Calculated properties

Crystal; Symmetry; System; Theory; Remark; Result; experiment
monoclinic Hf2PtSe4Te2; No. 8; -; PET-MAD-S 1.6+D3(BJ) (machine-learned potential); -; "G_VRH 20.32 GPa; Young's modulus (Voigt–Reuss–Hill average) 50.55 GPa; Poisson's ratio (Voigt–Reuss–Hill average) 0.244"; -
AlVO4; F-43m; +1% biaxial strain in the (001) plane; r²SCAN; -; calculated direct gap Eg,dir 3.901 eV; -
trigonal NiS2 (nickel sulfide); No. 164; on the lattice of NiSe2; LDA; -; "density of states within about 0.2 eV of the Fermi energy 0.528 states/eV per atom; mean magnitude of the group velocity on the Fermi surface 3.239 10⁵ m/s"; -
Ga2PSb; C2/m; -; GGA-PBEsol; without LO-TO splitting; top zone-centre optical mode 192 cm-1; -
orthorhombic Al3C2GaO2; No. 42; -1.6% uniaxial strain along [010]; PET-OMAD-S (machine-learned potential); -; volume 11.3 Å3/atom; -
t-LaNbO4; -; -1.5% uniaxial strain along [001]; GGA-PBEsol; -; static relative permittivity 18.5; unstrained LaNbO4 (C2/c): static permittivity = 19.3 (microwave dielectric ceramic)
CrB-type GeY; No. 63; +1.6% biaxial strain in the (001) plane; HSEsol; -; calculated band gap Eg 0.00 eV; unstrained GeY (Cmcm): band gap = 0 eV (metallic, no gap)
Ti2SSe3; C2/m; -; rVV10; -; ⟨d⟩ from the Ti site to its 6 NNs 2.549 Å; -
tetragonal intermetallic VTaNb; No. 107; -; r²SCAN; -; volume 16.5 Å3/atom; -
monoclinic CN2NbW2; No. 8; -; r²SCAN; -; electron-phonon resistivity at 300 K 19.9 micro-ohm cm; -
chromatite (CaCrO4); -; at 10 GPa; GGA-PBEsol; -; volume 12.3 Å3/atom; CaCrO4 (I41/amd) at ambient pressure: volume = 13.89 Å³/atom (diffraction)
trigonal Al4In2N3P3; No. 156; -; r²SCAN; -; wavenumber of the lowest-lying optical phonon at the Brillouin zone centre (negative if imaginary) 54.24 cm-1; -
orthorhombic V2B3 (vanadium boride); No. 63; -; HSE06; -; density of states within about 0.2 eV of the Fermi energy 0.292 states/eV per atom; -
monoclinic intermetallic VRh; No. 10; -; GGA-PBEsol; without LO-TO splitting; top zone-centre optical mode 296 cm-1; -
tetragonal intermetallic SrMg2PtZn; No. 107; -; HSE06; -; calculated band gap Eg 0.00 eV; -
Zn2Hg4Se5Te; P3m1; +3% biaxial strain in the (10-10) plane; SOGGA; -; wavenumber of the lowest-lying optical phonon at the Brillouin zone centre (negative if imaginary) 17.09 cm-1; -
Co3Ge; Pm-3m; -; SevenNet-0 (machine-learned potential); -; volume 11.4 Å3/atom; -
1T-HfS2; No. 164; +1.2% uniaxial strain along [1-100]; rev-vdW-DF2; -; "wavenumber of the lowest-lying optical phonon at the Brillouin zone centre (negative if imaginary) 145.2 cm-1; directionally averaged lattice thermal conductivity κL at room temperature 11.79 W/mK; lattice thermal conductivity perpendicular to the c axis at room temperature 16.05 W/mK; lattice thermal conductivity parallel to c (300 K) 3.272 W/mK; orientation-averaged phonon thermal conductivity at room temperature for isotopically pure material 11.87 W/mK"; -
LaZnPO; R-3m; -3% uniaxial strain along [11-20]; HSE06; without LO-TO splitting; top zone-centre optical mode 421 cm-1; -
Cd2SbAsS4Br2; Cm; -; r²SCAN; -; "average ε∞ 7.330; mean long-wavelength refractive index 2.707"; -
hexagonal Cd3SeTe2; No. 186; -; PET-MAD-S 1.6 (machine-learned potential); -; formation energy per atom -0.62 eV/atom; -
tetragonal MgCdO2 (magnesium cadmium oxide); No. 122; -; r²SCAN; -; Debye temperature from elastic constants 352.6 K; -
wurtzite-derived BeN2Si; -; -0.8% biaxial strain in the (001) plane; HSE06; -; calculated direct gap Eg,dir 6.656 eV; -
orthorhombic Ca2Al2O5 (calcium aluminum oxide); No. 69; -; r²SCAN; -; electron band mass 0.47 m_e; -
CuAlF6; R-3; -; HISS; -; total magnetic moment per atom 0.25 μB per atom; -
tetragonal ZrTiSi (zirconium titanium silicide); No. 129; -; GGA-PBEsol; -; volume 17.1 Å3/atom; -
tetragonal intermetallic Hf2RhCu3; No. 99; -; r²SCAN; without LO-TO splitting; top zone-centre optical mode 205 cm-1; -
hexagonal Ti4GaSnN2 (titanium gallium tin nitride); No. 187; -; r²SCAN; -; calculated band gap Eg 0.00 eV; -
orthorhombic B4ClF3Se4; No. 38; -; HSE06+D3; -; "mass per unit volume 2.693 g/cm³; avg. NN distance rNN 1.593 Å; cell length a 7.131 Å; unit-cell edge length b 6.344 Å; c-axis lattice parameter 12.31 Å; mean nearest-neighbour (NN) separation for fluorine 1.314 Å"; -
monoclinic KTl2TaO4 (potassium thallium tantalum oxide); No. 8; -; HSE06; -; wavenumber of the lowest-lying optical phonon at the Brillouin zone centre (negative if imaginary) 26.79 cm-1; -
LaRhGa; Amm2; -; r2SCAN+SOC; -; calculated band gap Eg 0.00 eV; -
Mg3Pb2HgS6; P3m1; -; GGA-PBEsol; without LO-TO splitting; top zone-centre optical mode 354 cm-1; -